First-principles data

[HSE] Rb2NaMoCl6 (Fm-3m): theoretical E_g (direct) = 3.64 eV
[HSE] PdIrF6 (R-3): theoretical E_g (direct) = 2.04 eV
[HSE] LiCaAlF6 (P-31c): theoretical E_g (direct) = 10.26 eV, theoretical band gap including spin-orbit coupling = 10.22 eV; vs measured: band gap 12.65 eV (single crystal, synchrotron VUV reflection and luminescence excitation spectra), optical gap 11.07 eV (VUV absorption edge at 112 nm)
[HSE] Fe2(SeO4)3 (R-3): theoretical E_g (direct) = 4.00 eV